{"formula": "SiGe", "sg": "Pmma", "xc": "AM05", "average volume per atom [Å³ per atom]": 22}
{"formula": "Li3Zn2SbO6", "sg": "C2/m", "case": "neutral lithium vacancy (V_Li) (site 1 of 2), 36-atom cell, μ_i = μ_i(pure element)", "xc": "PBE", "E_f [eV]": 4.3}
{"formula": "NbSn2S6", "sg": "P-3m1", "case": "chlorine substituting for sulfur (Cl_S) (site 1 of 3), on 1 of 24 sublattice sites", "xc": "rVV10", "substitutional energy [eV]": -0.3}
{"formula": "Zn2CdF2Br4", "sg": "I4/mmm", "xc": "HSE06", "remark": "doubtful: it includes the strain energy of another functional's geometry", "energy of mixing ΔE_mix (reference states: Cd3F2Br4 and Zn3F2Br4, both in space group I4/mmm) [meV atom⁻¹]": -7.292}
{"formula": "Bi2Sb2Se3TeS2", "sg": "Pm", "xc": "PBE+D3", "remark": "doubtful: the gap is so narrow that the bands may be inverted", "hole effective mass m_h* harmonically averaged over directions [m0]": 0.296}
{"formula": "Ti6CN5", "sg": "P-1", "case": "neutral C interstitial, 24-atom cell, from the pure elements", "xc": "r2SCAN", "E_f [eV]": 6.1}
{"formula": "tetragonal AgGaS2 (110) surface", "case": "6.1 Å thick film", "experiment": "bulk AgGaS2 (I-42d): band gap 2.65 eV", "xc": "PBE0@PBE", "calculated electronic band gap [eV]": 3.7}
{"formula": "cristobalite-type GeO2", "sg": "P41212", "experiment": "GeO2 (rutile, P42/mnm): band gap 4.68 eV (10 K, optical absorption)", "xc": "HSE06@PBE", "calculated lowest direct bandgap [eV]": 4.911}
{"formula": "BiSb3Se6", "case": "2D sheet", "xc": "PBEsol", "CBM depth below vacuum [eV]": 5.0}
{"formula": "Co3IrGa12", "sg": "Amm2", "xc": "MACE-MPA-0 (machine-learned potential)", "average volume per atom [Å³ per atom]": 16}
{"formula": "Ga5Al2As7", "sg": "Cm", "case": "neutral gallium vacancy (V_Ga) (site 4 of 5), periodic cell with 42 atoms", "xc": "LDA", "net μ_spin per cell [μB]": 1, "maximum spin magnetic moment on a single atom [μB]": 0.230}
{"formula": "FeCo2", "case": "(001) slab, film thickness ca. 8 Å, {0001} surface in the underlying hexagonal setting, Mn substitution at the outermost Fe positions", "xc": "r2SCAN", "magnetization M [μB per atom]": 2.2}
{"formula": "CoSi", "case": "(001) slab, thickness ~9 Å, Fe replacing the outermost Co atoms", "xc": "PBEsol", "magnetization M [μB per atom]": 0.1}
{"formula": "Al4BAs5", "sg": "Cm", "case": "neutral As vacancy (site 2 of 5), 30-atom cell, from the pure elements", "xc": "MACE-MPA-0 (machine-learned potential)", "E_f [eV]": 1.5}
{"formula": "Y3Sc4N7", "sg": "R3m", "xc": "RPBE", "remark": "doubtful: it includes the strain energy of another functional's geometry", "formation energy [eV per atom]": -1.8}
{"formula": "CdZnSSe (11-20) surface", "sg": "R3m", "case": "6.0 Å thick film", "xc": "PBE", "CBM depth below vacuum [eV]": 3.8}
{"formula": "VO", "sg": "R-3m", "case": "Ti substituting for V, 1 in 16", "xc": "PBE", "lattice constant a [angstrom]": 3.187, "lattice constant c [angstrom]": 6.569, "average distance from the dopant site to its 6 nearest neighbors [angstrom]": 2.193, "change in average atomic volume [%]": 0.230}
{"formula": "InSe", "sg": "R3m", "case": "sheet, 2 layers", "xc": "PBE+D3(BJ)", "mean nearest-neighbour distance [angstrom]": 2.656, "thickness d from the bottommost to the topmost atom [angstrom]": 13.70, "mean layer spacing [angstrom]": 8.324}
{"formula": "GaPO4", "sg": "I-4", "case": "germanium substituting for phosphorus (Ge_P), on 1 of 5 sublattice sites", "xc": "PBE", "lattice constant a [angstrom]": 5.047, "lattice constant c [angstrom]": 7.600, "average distance from the dopant site to its 4 nearest neighbors [angstrom]": 1.763, "change in average atomic volume [%]": 3.322}
{"formula": "D03 Fe3Ni (110) surface", "case": "7.9 Å thick film", "xc": "PBEsol", "E_vac − E_F [eV]": 4.9}
{"formula": "corundum-type In2O3", "sg": "R-3c", "case": "(0001) surface, 9.7 Å film", "experiment": "bulk In2O3 (corundum (α), R-3c): optical gap 3.7 eV", "xc": "HSE06@PBE", "calculated electronic band gap [eV]": 2.8}
{"formula": "Al2AsSb", "sg": "P3m1", "case": "neutral antimony vacancy (V_Sb), 36-atom cell, μ_i = μ_i(pure element)", "xc": "PBE", "remark": "doubtful: it includes the strain energy of another functional's geometry", "E_f [eV]": 2.6}
{"formula": "Ru2CoNi", "sg": "Pmmm", "case": "iron substituting for ruthenium (Fe_Ru), 25% Fe doping", "xc": "vdW-DF-C09", "density of states N(E) averaged over approximately E_F ± 0.4 eV [states/eV per atom]": 1.372, "spin polarization near the Fermi level [%]": -1.92, "net μ_spin per cell [μB]": 4.034, "maximum spin magnetic moment on a single atom [μB]": 2.251}
{"formula": "InAlPSb", "sg": "R3m", "case": "sulfur substituting for antimony (S_Sb), on 1 of 7 sublattice sites", "xc": "PBEsol", "remark": "doubtful: it includes the strain energy of another functional's geometry", "substitutional energy [eV]": -1.2}